DFT results

w-AlN (10-10) surface, 8.1-Å-thick slab; DFT-PBE; electron affinity: 3.10 eV [expt.: AlN (P63mc): electron affinity 1.9 eV]
ZrPtSi2 [No. 31]; PET-OMAD-S (machine-learned potential); volume: 15.4 Å³ per atom
ScAlN2 (001) surface [No. 141], 8.4-Å-thick slab; RPBE; electron affinity: 2.24 eV
Na3AgIn2 [No. 227], substitutional Ge impurity at the In site, substituted fraction x = 1/8; DFT-PBEsol; density of states within about 0.4 eV of the Fermi level: 0.341 states/eV per atom
SnSi2 (100) surface [No. 119], hydrogen-terminated film, 4.1 Å thick; DFT (LDA) (remark: doubtful: it includes the strain energy of another functional's geometry); surface energy relative to the bulk and H2 molecules: 0.179 J/m²
W2S3Se [No. 156], neutral Cu interstitial, 24-atom supercell at +1% equibiaxial strain parallel to (0001), pure elements as reservoirs; MACE-MPA-0+D3(BJ) (machine-learned potential); formation energy: 0.65 eV
β-Ga2O3 (100) surface [No. 12], 6.1-Å-thick slab; DFT-PBE; electron affinity: 4.97 eV [expt.: electron affinity 4 eV (single crystal, (100) face, photoemission spectroscopy)]
Hg3S2Se [Cm], (010) surface, 19.0 Å film; PET-MAD-S 1.6 (machine-learned potential); surface energy: 0.20 J/m²
rock-salt ZrN (110) surface, 4.8-Å-thick slab; AM05 (remark: doubtful: it includes the strain energy of another functional's geometry); surface energy: 3.02 J/m²
Ge2PBr, Te substituting for Br in a sheet, 25% Te; DFT-r2SCAN; work function: 5.33 eV
orthorhombic PtSi (001) surface, 8.9-Å-thick slab; optB88-vdW; density of states within about 0.2 eV of the Fermi level: 0.382 states/eV per atom
chalcopyrite MgSiN2; DFT-HSE06; computed widest gap near the Fermi level: 4.764 eV; computed gap between filled and empty levels: 4.764 eV [expt.: MgSiN2 (wurtzite-type superstructure, orthorhombic, Pna21): band gap 5.6 eV (powder, X-ray absorption and emission spectroscopy)]
Cd6Se3Te2S [No. 8]; vdW-DF-C09 (remark: doubtful: it includes the strain energy of another functional's geometry); formation energy: -0.47 eV per atom
Na2Li2Ba3SrH12 [No. 115], substitutional Hg impurity at the Li site, substituted fraction x = 1/4; MACE-MPA-0 (machine-learned potential); substitution energy: 3.22 eV
Pt3PdGeSi3 [Pm], neutral Si vacancy (next to 2 Pd, 4 Pt and 2 Si), 32-atom cell; DFT-PBEsol; density of states within about 0.4 eV of the Fermi level: 0.241 states/eV per atom
alpha-WB (110) surface, 5.5-Å-thick slab; DFT-PBE (remark: doubtful: it includes the strain energy of another functional's geometry); surface energy: 2.61 J/m²
CoZn [P63/mmc], (10-10) surface, 6.8 Å film; PET-OMat-S (machine-learned potential); surface energy: 1.11 J/m²
CoAuSi2 [Pmn21], (100) surface, 10.5 Å film; DFT-PBE; work function: 4.73 eV
Ti2PtAu [No. 123]; PET-OMat-S (machine-learned potential); volume: 16.2 Å³ per atom
TaWS4 [No. 187], neutral vacant W site, 24-atom host supercell, chemical potentials taken from the elemental phases; rVV10 (remark: doubtful: it includes the strain energy of another functional's geometry); formation energy: 5.57 eV
PbGeO4 (010) surface [No. 65], 13.7-Å-thick slab; DFT-PBE; ionization potential: 7.38 eV
CrB-type ZrNi; revPBE (remark: doubtful: it includes the strain energy of another functional's geometry); formation energy: -0.45 eV per atom [expt.: formation enthalpy -101 kJ/mol, or -0.5234 eV/atom (298 K, direct synthesis calorimetry)]
MoSBr [F-43m], neutral Br-on-Mo antisite, 24-atom cell; DFT-PBE (remark: doubtful); net spin moment of the cell: 0.977 μB
Mg4SnGeSi2N8 [No. 1], neutral vacant Si site (site 1 of 2), 32-atom supercell; optB88-vdW; computed widest gap near the Fermi level: 1.635 eV; computed gap between filled and empty levels: 0.098 eV
GaAl2N3 [P3m1], Sn substituting for Al (site 2 of 2), 1 in 8; DFT-HSE06; computed widest gap near the Fermi level: 3.150 eV; computed gap between filled and empty levels: 0.000 eV [expt.: GaAl2N3 (alloy, P63mc): band gap 4.87 eV (film, optical transmittance and reflectance)]
Sn2SiGe3 [No. 8]; DFT-PBEsol; volume: 26.0 Å³ per atom
stishovite (SiO2) [No. 136], substitutional Al impurity at the Si site, substituted fraction x = 1/8; PET-OMat-S+D3(BJ) (machine-learned potential); substitution energy: 1.22 eV
Ti3Pb [P63/mmc], (0001) surface, 4.7 Å film; DFT-r2SCAN; surface energy: 1.45 J/m²
Cu3AgIn3Sn [Pmm2]; DFT-PBE; formation energy: 0.03 eV per atom
In4NPAs2 [No. 1]; DFT-PBE; volume: 25.5 Å³ per atom
KNa2AsO4 [I-42m], (100) surface, 11.5 Å film; r2SCAN+D3(BJ)-ATM (remark: doubtful: it includes the strain energy of another functional's geometry); surface energy: 0.68 J/m²
Sn2PbSi [P21/m]; DFT (LDA); density of states within about 0.2 eV of the Fermi level: 0.091 states/eV per atom